DFT results

| compound | symmetry | system | observed | theory | remark | highest Γ-point phonon frequency [1/cm] |
|---|---|---|---|---|---|---|
| In$_{4}$Sb$_{3}$P | No. 215 | uniaxial strain ε = +1.5% along [110] | - | r2SCAN meta-GGA | without LO-TO splitting | 275 |
| GaS | - | sheet | - | GGA-PBE | without LO-TO splitting | 348 |
| CuSbCl$_{4}$ | No. 12 | - | - | DFT-LDA | without LO-TO splitting | 251 |
| MoNi | P4/mmm | - | - | PET-OMat-S (machine-learned potential) | without LO-TO splitting | 232 |
| Zn$_{2}$SnGeO$_{6}$ | No. 146 | - | - | rigid-ion Morse (force field) | without LO-TO splitting | 842 |
| CuAu-ordered InGaSb2 | P-4m2 | -1% uniaxial strain along [110] | - | PET-OMat-S (machine-learned potential) | without LO-TO splitting | 192 |
| GaAlNSb | No. 156 | - | - | PET-OMAD-S (machine-learned potential) | without LO-TO splitting | 570 |
| zinc-blende gallium monoarsenide | No. 216 | (001) biaxial strain, ε = -2% | unstrained GaAs (F-43m): highest zone-centre phonon 269 cm⁻¹ (far-infrared ellipsometry) | SevenNet-0 (machine-learned potential) | without LO-TO splitting | 222 |